HfTiCSi (Pmn2$_1$) | DFT (r2SCAN) | density of states within about 0.2 eV of the Fermi level: 0.332 states/eV per atom
ZrNiGe$_2$(100) (Pmn2$_1$), 5.9-Å-thick slab | DFT-LDA | density of states within about 0.2 eV of the Fermi level: 0.527 states/eV per atom
β-tin Si (I41/amd), (110) surface, 8.5 Å film | DFT (PBE) (remark: doubtful: the k-mesh, or the interpolation on it, may be too coarse) | density of states within about 0.2 eV of the Fermi level: 0.476 states/eV per atom
CoCuSi$_2$ (Pmc2$_1$) | DFT (PBE) | density of states within about 0.2 eV of the Fermi level: 0.300 states/eV per atom
Fe$_2$AsI (P4mm) | DFT-LDA | density of states within about 0.2 eV of the Fermi level: 0.524 states/eV per atom | mean Fermi velocity: 3.516 10⁵ m/s | spin polarisation near the Fermi level: 4.34 % | largest spin moment on one atom: 2.455 μB
In, (001) film, about 9 Å thick, with Al for the outermost In | DFT (PBEsol) (remark: doubtful) | density of states within about 0.2 eV of the Fermi level: 0.364 states/eV per atom
MnCoF$_4$, (100)-oriented slab, thickness ≈ 10 Å, indexed as {110} in the underlying tetragonal cell, Cl substituted for the outermost F | DFT (PBEsol) | density of states within about 0.2 eV of the Fermi level: 0.494 states/eV per atom | spin polarisation near the Fermi level: -21.34 % | largest spin moment on one atom: 4.149 μB
TaNb$_3$V$_2$C$_6$(100) (C2/m), 9.2-Å-thick slab | DFT (r2SCAN) | density of states within about 0.2 eV of the Fermi level: 0.416 states/eV per atom
Ag$_3$In(100) (C2/m), 5.0-Å-thick slab | DFT (r2SCAN) (remark: doubtful) | density of states within about 0.2 eV of the Fermi level: 0.386 states/eV per atom
ordered Ga$_{0.5}$Al$_{0.5}$(100) (Aem2), 13.7-Å-thick slab | DFT (PBE) (remark: doubtful) | density of states within about 0.2 eV of the Fermi level: 0.240 states/eV per atom
hcp Sc (P63/mmc), (10-10) surface, 14.4 Å film | DFT (PBEsol) | density of states within about 0.2 eV of the Fermi level: 2.007 states/eV per atom
α-TiO (C2/m), (100) surface, 16.7 Å film | WC | density of states within about 0.2 eV of the Fermi level: 0.537 states/eV per atom
HfPdBi (I4mm), (110) surface, 11.9 Å film | r2SCAN+SOC | density of states within about 0.2 eV of the Fermi level: 0.627 states/eV per atom
Fe2SeTe (P-6m2), (11-20) surface, 4.0 Å film | DFT (PBE) | density of states within about 0.2 eV of the Fermi level: 1.447 states/eV per atom | spin polarisation near the Fermi level: -26.76 % | largest spin moment on one atom: 3.050 μB
3R-TaS$_2$ (R3m), ultrathin sheet, layer count 4 | SCAN | density of states within about 0.2 eV of the Fermi level: 0.714 states/eV per atom
HfOs (Pm-3m), (110) surface, 6.8 Å film | DFT (PBEsol) | density of states within about 0.2 eV of the Fermi level: 0.855 states/eV per atom
InAuPdSn (P3m1) | DFT (PBEsol) | density of states within about 0.2 eV of the Fermi level: 0.506 states/eV per atom | mean Fermi velocity: 7.896 10⁵ m/s
NaAlSi, (100) film, about 8 Å thick, with Tl for the outermost Al | DFT (PBEsol) | density of states within about 0.2 eV of the Fermi level: 0.398 states/eV per atom
VMoNi$_4$(100) (C2/m), 4.2-Å-thick slab | DFT (PBEsol) | density of states within about 0.2 eV of the Fermi level: 1.196 states/eV per atom
HfVSi$_4$ (Amm2) | DFT-LDA | density of states within about 0.2 eV of the Fermi level: 0.617 states/eV per atom
Ni2GeSi (Pmc21) | DFT (PBEsol) | density of states within about 0.2 eV of the Fermi level: 0.278 states/eV per atom
D019 Fe3Ga (P63/mmc) | PW91 | density of states within about 0.2 eV of the Fermi level: 0.719 states/eV per atom | spin polarisation near the Fermi level: 8.98 % | largest spin moment on one atom: 2.151 μB [experimental value: Fe3Ga (Fm-3m): ordered moment 1.7 μB (for Fe)]
C14 Laves phase NbFe$_2$(10$\bar{1}$0), 4.1-Å-thick slab | DFT (PBEsol) | density of states within about 0.2 eV of the Fermi level: 1.457 states/eV per atom | spin polarisation near the Fermi level: -26.31 % | largest spin moment on one atom: 2.235 μB
LaCuO$_3$ (R$\bar{3}$c) | DFT (PBEsol) | density of states within about 0.2 eV of the Fermi level: 0.269 states/eV per atom